{"formula": "Si8C5Ge3", "sg": "Pm", "case": "at 5 GPa", "xc": "r2SCAN", "longest distance from Si to its first shell of neighbours [Å]": 1.944, "change in volume [%]": -3.417}
{"formula": "Al5PtW2", "sg": "P4/mmm", "xc": "PBEsol", "lattice constant a [Å]": 3.833, "lattice constant c [Å]": 8.148, "density [g/cm³]": 9.676, "mean distance to the nearest neighbour [Å]": 2.711}
{"formula": "rhombohedral AlBiO3", "case": "under biaxial strain of -0.75% in the (0001) plane", "xc": "r2SCAN", "calculated band gap [eV]": 3.38}
{"formula": "NiCoB", "sg": "Fmmm", "case": "under biaxial strain of -3.6% in the (100) plane", "xc": "SevenNet-0 (machine-learned potential)", "volume [Å³/atom]": 8.5}
{"formula": "wurtzite mercury(II) sulfide", "case": "B4-type starting model", "xc": "HSE06", "calculated smallest direct gap [eV]": 0.450, "expt.": "HgS (cinnabar (alpha), P3121): band gap 2.1 eV (direct)"}
{"formula": "hexagonal diamond Si", "sg": "P63/mmc", "case": "-2.25% biaxial strain in the (0001) plane, other dimensions held", "xc": "GW (G0W0@LDA)", "calculated band gap [eV]": 0.97, "expt.": "unstrained Si (4-layer polytype, P63/mmc): band gap 1.2 eV (optical transmission)"}
{"formula": "rhombohedral germanium(II) selenide", "xc": "PBEsol", "lowest optical phonon at the zone centre (negative if imaginary) [cm⁻¹]": 76.43}
{"formula": "NiPdSi2", "sg": "P2_1/m", "case": "under biaxial strain of -0.75% in the (001) plane", "xc": "PBEsol", "volume [Å³/atom]": 13.2}
{"formula": "PtAu", "sg": "P-6m2", "xc": "PBE", "volume [Å³/atom]": 16.7}
{"formula": "ordered In0.2Ga0.6Al0.2P", "sg": "R3m", "xc": "r2SCAN", "volume [Å³/atom]": 21.4}
{"formula": "gallium monosulfide", "case": "sheet", "xc": "PBE", "ionization potential [eV]": 6.27}
{"formula": "AlSc2Y2N5", "sg": "R-3m", "xc": "MACE-MPA-0+D3(BJ) (machine-learned potential)", "elastic constant C44 [GPa]": 130.3, "Poisson's ratio (Hill average)": 0.220, "longitudinal speed of sound in a polycrystal [km/s]": 8.426, "transverse speed of sound in a polycrystal [km/s]": 5.047, "elastic Debye temperature [K]": 728.8}
{"formula": "LaZrBr2", "sg": "R3m", "case": "-1% biaxial strain in the (0001) plane", "xc": "LDA", "volume [Å³/atom]": 27.5}
{"formula": "ordered Ga0.5Al0.5N", "sg": "P3m1", "case": "under biaxial strain of +1% in the (11-20) plane", "xc": "PBE", "volume [Å³/atom]": 11.6}
{"formula": "Nd2Se3", "sg": "P-3m1", "xc": "PW91", "density of states within about 0.2 eV of the Fermi level [states/eV per atom]": 5.806, "spin polarisation near the Fermi level [%]": 100, "largest spin moment on one atom [μB]": 3.115}
{"formula": "zinc-blende ZnSe", "sg": "F-43m", "case": "under biaxial strain of -3% in the (001) plane", "xc": "PBE", "density [g/cm³]": 5.221, "mean distance to the nearest neighbour [Å]": 2.464, "shortest distance from Se to its first shell of neighbours [Å]": 2.464, "longest distance from Se to its first shell of neighbours [Å]": 2.464, "strain normal to the (001) plane [%]": 3.381, "expt.": "unstrained ZnSe (F-43m): density 5.263 g/cm³"}